Calculated properties

## Sr2CuO3 (Immm), +2.4% biaxial strain in the (001) plane
PBEsol+DMFT results
calculated band gap: 0.0 eV
measured: unstrained Sr2CuO3 (single-chain cuprate, Immm): band gap = 1.5 eV

## Cs3KAu2Bi2 (Pm)
DFT-PBEsol results
highest zone-centre vibration of the computed cell: 150.5 cm⁻¹
energy of mixing from Cs2AuBi and K2AuBi in the Cmcm structure: 5.930 meV/atom

## Cu2GaTlS4 (I-42m, No. 121)
DFT-HSE06 results
calculated smallest direct gap: 0.617 eV

## Pb3FeNb2O9 (P-3m1, No. 164), on the lattice of Ba3FeNb2O9
vdW-DF results
density of states within about 0.4 eV of the Fermi level: 0.207 states/eV per atom
spin polarisation near the Fermi level: -92.50 %
largest spin moment on one atom: 3.721 μB

## Y3AsTe2 (P-3m1, No. 164), -0.75% biaxial strain in the (0001) plane
HISS+SOC results
density of states within about 0.2 eV of the Fermi level: 0.390 states/eV per atom
energy relative to the unstrained cell: 1.088 meV/atom
mean in-plane stress, positive in tension: -0.796 GPa

## TaTe4 (P4/mcc), -0.8% uniaxial strain along [001]
HISS+SOC results
volume: 29 Å³/atom
measured: unstrained TaTe4 (P4cc): volume = 28.89 Å³/atom (diffraction)

## Cu2ZnGeTe3S (Cm, No. 8), +1.2% uniaxial strain along [010]
sX-LDA results
calculated smallest direct gap: 0.482 eV

## Sc6CuAuIn4 (I4/mmm, No. 139), +3% biaxial strain in the (001) plane
DFT-r2SCAN results
lattice constant a: 4.859 Å
lattice constant c: 21.68 Å
density: 6.422 g/cm³
mean distance to the nearest neighbour: 2.991 Å
shortest distance from Sc to its first shell of neighbours: 2.894 Å
longest distance from Sc to its first shell of neighbours: 3.436 Å

## NiC2N2SeS (Cm, No. 8)
G0W0+BSE results
binding energy of the lowest direct exciton: 1.955 eV
energy of the lowest bright exciton: 4.032 eV
refractive index at 589 nm with excitons: 2.153

## Ru2Cu3 (I4/mmm)
DFT-r2SCAN results
resistivity from phonons at 300 K (in the basal plane): 18.47 μΩ cm
resistivity from phonons at 300 K (along c): 80.89 μΩ cm
electron-phonon coupling constant λ: 1.009
electrons' mean free path at 300 K: 3.049 nm

## Ag3PSe4 (Pmn21, No. 31)
DFT-HSE06 results
calculated band gap: 1.3 eV

## LiCaZn4Ga2Al2 (C222, No. 21)
MACE-MPA-0 (machine-learned potential) results
remark: doubtful: the cell and its end members may not have kept one structure
energy of mixing from CaZn2GaAl and LiZn2GaAl in the I-4m2 structure: 8.378 meV/atom

## vanadium diantimonide (I4/mcm, No. 140)
SG4 results
density of states within about 0.2 eV of the Fermi level: 0.815 states/eV per atom

## Cs2Pd2PtSe4 (Fmmm), +1.5% biaxial strain in the (010) plane
r²SCAN+D3(BJ) results
energy relative to the unstrained cell: 1.455 meV/atom
mean in-plane stress, positive in tension: 0.521 GPa

## Na2In4ICl5 (C2/m, No. 12)
DFT-PBEsol results
formation energy: -1.1 eV/atom

## Mn5Al (P4/mmm, No. 123)
DFT-PBEsol results
net magnetic moment: 0.4 μB/atom